Simulation summary

crystal & space group & case & functional & remark & result & measured \\
\hline
TiMoRu3Co3 & P-4m2 & - & DFT (PBEsol) & - & electronic DOS in a window of about ±0.2 eV centered on the Fermi energy 1.045 states/eV per atom; Voigt–Reuss–Hill shear modulus 134.8 GPa; E_Hill 347.9 GPa; second-order elastic constant C11 392.2 GPa; second-order elastic constant C12 222.9 GPa; second-order elastic constant C13 220.8 GPa & - \\
θ-manganese mononitride & I4/mmm & [110] axis strained uniaxially by -1.5% & DFT (r2SCAN) & - & mean atomic volume 9.1 Å3/atom & - \\
TiTaNb6 & Amm2 & - & SevenNet-0 (machine-learned potential) & - & lowest zone-centre optic mode frequency (negative when imaginary) 71.01 cm^-1 & - \\
LuTaN2 & P63/mmc & - & SevenNet-0 (machine-learned potential) & without LO-TO splitting & maximum zone-center phonon frequency (no LO-TO splitting) 629 cm^-1 & - \\
CsLiTeBr6 & P312 & - & G0W0+BSE & - & binding energy Eb of the lowest-energy direct exciton 1.171 eV; E_opt (first bright exciton) 3.629 eV; refractive index n at 589 nm with electron-hole interaction 2.032 & - \\
NaSrP & F-43m & - & r²SCANh & - & calculated band gap 2.53 eV & - \\
TiNbCN & P4/mmm & - & DFT (PBEsol) & - & second-order elastic constant C13 136.9 GPa; second-order elastic constant C33 668.4 GPa; second-order elastic constant C44 167.2 GPa; Poisson's ratio (Voigt–Reuss–Hill average) 0.233; longitudinal acoustic velocity (polycrystalline average) 9.212 km s⁻¹; shear sound speed (polycrystalline) 5.438 km s⁻¹ & TiNbCN (alloy, Fm-3m): Poisson's ratio 0.22 (sound velocity) \\
Ti3Ag & Pm-3n & - & EAM (force field) & - & mean atomic volume 18.3 Å3/atom & Ti3Ag (P4/mmm): volume 17.31 Å³/atom (diffraction) \\
InGa2AlSb4 & P-42m & +2% (001) biaxial strain & evGW@r²SCAN & - & calculated band gap 0.61 eV & - \\
Ca2Rh3Sb & R-3m & - & DFT (PBEsol) & - & bulk resistivity at room temperature 35.6 micro-ohm cm & - \\
BaGa3Al4 & P4/mmm & - & DFT (PBEsol) & - & bulk elastic modulus 61 GPa & - \\
PdCuIn2 & Fm-3m & - & DFT (r2SCAN) & - & E_form -0.23 eV per atom & - \\
Ti2V3Fe & R-3m & - & hybrid DFT (HSE06) & - & mean atomic volume 13.8 Å3/atom & - \\
AlInTe2 & I222 & - & DFT (r2SCAN) & - & ρ 5.279 g cm⁻³; mean NN distance 2.875 Å; lattice parameter a 6.937 Å; b-axis lattice constant 8.419 Å; c 8.552 Å; mean In–neighbor distance (4 nearest neighbors) 3.164 Å & - \\
MgNbRuIr & F-43m & - & DFT (PBEsol) & - & calculated band gap 0.00 eV & - \\
Ti3NbPd8 & Immm & - & DFT (r2SCAN) & - & electronic DOS in a window of about ±0.4 eV centered on the Fermi energy 0.518 states/eV per atom; highest zone-center phonon frequency of the computed cell 243.9 cm^-1 & - \\
GeNbSi2C3Sn & Cm & - & DFT (r2SCAN) & - & electronic DOS in a window of about ±0.2 eV centered on the Fermi energy 0.404 states/eV per atom & - \\
LuF3 & P-3m1 & - & B1WC & - & calculated band gap 8.95 eV & - \\
magnesium boron nitride & P4/mmm & Pmmm initial structure & rSCAN & - & E_form -1.05 eV per atom & - \\
Na2PtSe2 & Cmc21 & - & DFT (r2SCAN) & - & lattice parameter a 3.709 Å; b-axis lattice constant 10.75 Å; c 11.31 Å; ρ 5.880 g cm⁻³; mean NN distance 2.674 Å; mean Pt–neighbor distance (4 nearest neighbors) 2.482 Å & - \\
NaBeP & P4/nmm & - & DFT (r2SCAN) & - & mean atomic volume 15.7 Å3/atom & - \\
La2AuCuGe2 & P3m1 & - & DFT (PBEsol) & - & lowest zone-centre optic mode frequency (negative when imaginary) 72.75 cm^-1 & - \\
Li7Sb & P-6m2 & at the lattice parameters of Mg7Sb & r²SCAN+SOC & - & electronic DOS in a window of about ±0.2 eV centered on the Fermi energy 0.265 states/eV per atom & - \\
magnesium orthogermanate & P-3m1 & at the lattice parameters of Mg2SiO4 & DD-r²SCANH & - & calculated lowest direct bandgap 7.830 eV & Mg2GeO4 (spinel, Fd-3m): optical gap 5.1 eV (film, spectroscopic ellipsometry) \\
YAuSe2 & C2/m & - & GW (G₀W₀@PBEsol) & - & calculated lowest direct bandgap 3.281 eV & - \\
BaRu2SiP & I4mm & - & HISS+SOC & - & electronic DOS in a window of about ±0.2 eV centered on the Fermi energy 0.320 states/eV per atom & - \\
ordered Hf0.5Ti0.5Rh3 & P4/mmm & - & DFT (PBEsol) & - & lowest zone-centre optic mode frequency (negative when imaginary) 117.2 cm^-1; ρab (phonon-limited, 300 K) 13.63 micro-ohm cm; ρc (phonon-limited, 300 K) 13.38 micro-ohm cm; λe-ph 0.393; conduction-electron mean free path at 300 K 6.748 nm & - \\
Na3Cu2AuC6 & C2/m & - & hybrid DFT (HSE06) & - & mean Cu–neighbor distance (2 nearest neighbors) 1.860 Å & - \\
Ru2PtAg & Pmmm & - & PET-OMAD-S (machine-learned potential) & without LO-TO splitting & maximum zone-center phonon frequency (no LO-TO splitting) 226 cm^-1 & - \\
Cu2CdSiS2Te2 & C2 & [001] axis strained uniaxially by -2% & hybrid DFT (HSE06) & without LO-TO splitting & maximum zone-center phonon frequency (no LO-TO splitting) 488 cm^-1 & - \\
ordered SrS0.5Se0.5 & R3m & - & DFT (r2SCAN) & - & mean atomic volume 29.5 Å3/atom & - \\
Ni3PtAu4 & R-3m & - & DFT (PBEsol) & - & bulk elastic modulus 201 GPa & - \\